Simulation summary

ThRu2Ge2 (space group I4/mmm), +0.8% uniaxial strain along [110]
functional: DFT-PBEsol
V/N: 18 A^3/atom

W2N (space group P-31m), +1% biaxial strain in the (0001) plane
functional: DFT-PBE
V/N: 13 A^3/atom

In₄BSb₅ (space group Cm, #8)
functional: DFT (LDA)
V/N: 30 A^3/atom

NaO (space group P-62m, #189), -0.8% biaxial strain in the (11-20) plane
functional: DFT-PBE
E(ε) − E(0): 0.703 meV atom⁻¹
average in-plane stress (tensile positive): -0.864 GPa

rock-salt NaI
functional: DFT-PBEsol
static dielectric constant κ: 7
observed: static permittivity 7.31 (NaCl structure, 300 K, 500 Hz to 20 MHz)

NbRuCuAl (space group Pmmm, #47), +2.4% biaxial strain in the (001) plane, other dimensions held
functional: DFT-r2SCAN
mean nearest-neighbor separation: 2.692 Å
minimum first-shell distance around Al: 2.692 Å
d_max from Al to its first coordination shell: 2.713 Å

Mn₂AsP₂ (space group P6₃/mmc, #194)
functional: DFT (LDA)
average DOS within approximately ±0.2 eV of the Fermi level: 0.726 states/eV per atom

IrPd₇Ge₂Si₆ (space group Pm, #6)
functional: DFT-PBE
V/N: 15 A^3/atom

SnSi5C6 (space group Cm), +2.4% biaxial strain in the (001) plane
functional: PET-OMAD-S (machine-learned potential)
V/N: 12 A^3/atom

BiBr₃ (space group P-3, #147)
functional: HSE06@PBE
computed smallest direct gap: 3.585 eV

Sc₃SbSe₃Te₃ (space group Pm, #6)
functional: DFT (LDA)
hole effective mass (harmonic mean over directions): 0.319 mₑ

Ba4SrSn5O15 (space group P4/mmm)
functional: DFT-PBEsol
remark: doubtful: it includes the strain energy of another functional's geometry
ΔHf: -2.3 eV atom⁻¹

HfCo₄Al₈ (space group I4/mmm, #139), +4.5% biaxial strain in the (110) plane, other dimensions held
functional: DFT-PBEsol
mean nearest-neighbor separation: 2.549 Å
minimum first-shell distance around Hf: 2.839 Å
d_max from Hf to its first coordination shell: 3.349 Å

CaSrSn2Se6 (space group Imm2)
functional: PET-MAD-S 1.6 (machine-learned potential)
remark: without LO-TO splitting
maximum zone-center phonon frequency (no LO-TO splitting): 212 cm-1

Pb3CdS4 (space group Pmmm), -1% biaxial strain in the (001) plane
functional: RPBE
remark: doubtful: the gap is so narrow that the bands may be crossed or inverted
computed smallest direct gap: 0.350 eV

Hf₄Mo₂BN (space group P-3m1, #164), at 4 GPa
functional: DFT-PBE
a-axis length: 3.170 Å
unit cell dimension c: 14.43 Å
mass density: 12.31 g/cc
mean nearest-neighbor separation: 2.443 Å
minimum first-shell distance around B: 2.343 Å
d_max from B to its first coordination shell: 2.343 Å

Hf₂Sn₃O₁₀ (space group R-3m, #166)
functional: r2SCAN+rVV10
remark: doubtful: it includes the strain energy of another functional's geometry
ΔHf: -2.6 eV atom⁻¹

H₂Sb₂HfO₆ (space group P-3m1, #164), at 1.5 GPa
functional: DFT (LDA)
computed smallest direct gap: 3.080 eV

Li₂HfWO₆ (space group C2, #5), +1.6% uniaxial strain along [001]
functional: HSE06@PBE
computed smallest direct gap: 5.362 eV

Ca₂CuO₃ (space group Immm, #71), +3.6% shear strain between [001] and [100]
functional: SevenNet-l3i5 (machine-learned potential)
E(ε) − E(0): 2.126 meV atom⁻¹
stress in shear: 1.479 GPa

Se (space group P3₁21, #152)
functional: DFT-PBEsol
elastic constant C33: 103.4 GPa
elastic constant C44: 38.30 GPa
Poisson's ratio (Hill): 0.224
longitudinal wave velocity of the polycrystalline aggregate: 3.183 km/s
S-wave velocity of the polycrystalline material: 1.897 km/s
Debye temperature derived from elastic moduli: 216.6 K
observed: C33 76.1 GPa (trigonal, single crystal, 298 K), C44 14.9 GPa (hexagonal, single crystal, 300 K), Poisson's ratio 0.27 (trigonal, isotropic value calculated from elastic data), longitudinal speed of sound 3350 m/s (293 K), Debye temperature 150 K (hexagonal, determined at low temperature); Se (amorphous): transverse speed of sound 0.96 km/s (290 K)

Pt₂NiAg₂Cu₇ (space group Pmmm, #47)
functional: DFT-PBEsol
a-axis length: 3.614 Å
cell parameter along the b axis: 3.794 Å
unit cell dimension c: 11.20 Å
mass density: 11.99 g/cc
mean nearest-neighbor separation: 2.560 Å
minimum first-shell distance around Cu: 2.530 Å

AlBN2 (space group Cm)
functional: PET-OMat-S (machine-learned potential)
V/N: 9 A^3/atom

AlB₇N₈ (space group Imm2, #44), at 2 GPa
functional: DFT-r2SCAN
computed smallest direct gap: 3.384 eV

WMo₂CrN₄ (space group P3m1, #156), -3% uniaxial strain along [0001]
functional: DFT-PBEsol
V/N: 9 A^3/atom

MgYGaSnN₄ (space group Pm, #6)
functional: DFT-PBEsol
electron band mass: 0.17 mₑ

SnGe5 (space group C2/m), +1% biaxial strain in the (001) plane
functional: DFT-PBE
a-axis length: 14.00 Å
cell parameter along the b axis: 4.227 Å
unit cell dimension c: 11.76 Å
mass density: 5.091 g/cc
mean nearest-neighbor separation: 2.528 Å
minimum first-shell distance around Sn: 2.655 Å

CdZnSSe (space group Pmm2, #25), +1.6% biaxial strain in the (001) plane, other dimensions held
functional: HSE06@PBE
computed bandgap energy: 1.7 eV
observed: Cd0.5Zn0.5S0.5Se0.5 (wurtzite, P63mc): band gap 2.43 eV (film, 300 K, optical transmission)

Sr₂ScTaO₆ (space group P4/mmm, #123)
functional: DFT-PBE
V/N: 14 A^3/atom

ScAlO₃ (space group R3, #146), R3 order with 62% unlike pairs
functional: MACE-MPA-0 (machine-learned potential)
ΔHf: -3.3 eV atom⁻¹

FeMn₂CSn (space group P4/mmm, #123), +3% uniaxial strain along [100]
functional: DFT-PBE
net magnetic moment μ: 0.8 Bohr magnetons per atom

half-Heusler ZrCoBi, -1% uniaxial strain along [001]
functional: DFT-PBE
remark: without LO-TO splitting
maximum zone-center phonon frequency (no LO-TO splitting): 211 cm-1